DFT results

Calculations on ZnFe2S4 (space group Fd-3m) with GGA-PBE yield a volume per atom of 16.5 Å³/atom.
Calculations on tetragonal SnNbBa₂O₆ (space group P4/mmm) (-1.5% biaxial strain in the (001) plane) with PET-MAD-S 1.6 (machine-learned potential) yield a volume per atom of 13.7 Å³/atom.
Calculations on cubic CrAgK₂F₆ (space group Fm-3m) with SevenNet-0 (machine-learned potential) yield a volume per atom of 16.6 Å³/atom.
With GGA-PBE, we obtain for rhombohedral Zr₆CN₃ (space group R3) a volume per atom of 14.8 Å³/atom.
Calculations on rhombohedral magnesium silicon nitride (space group R3m) with PBE+D4 yield a volume per atom of 11.0 Å³/atom.
Calculations on cubic BTO (space group Pm-3m) (started as Pm-3m) with GGA-PBEsol yield a volume per atom of 12.5 Å³/atom. As measured, it has a volume of 12.86 Å³/atom (diffraction).
Calculations on ZnSiN2 (space group P-6m2) with DFT-LDA yield a volume per atom of 11.2 Å³/atom.
Calculations on orthorhombic InB₅N₆ (space group Amm2) with GFN1-xTB (tight binding) (remark: doubtful: it relaxed to a cell whose proportions differ from the given one's by over 8%) yield a volume per atom of 13.9 Å³/atom.
With GGA-PBEsol, we obtain for LaAlO3 (space group P3m1) a volume per atom of 12.5 Å³/atom. Experimentally, LaAlO3 (Pm-3m) has a volume of 11.11 Å³/atom (diffraction).
With PBE+U, we obtain for inverse spinel Ga₂FeO₄ (space group Imma) a volume per atom of 10.9 Å³/atom.
With DFT-LDA, we obtain for orthorhombic Zr₂BiLiSe₆ (space group Pmm2) a volume per atom of 27.7 Å³/atom.
Calculations on Hf3ZrNb2N6 (space group P3m1) (-1% biaxial strain in the (0001) plane) with GGA-PBE yield a volume per atom of 11.4 Å³/atom.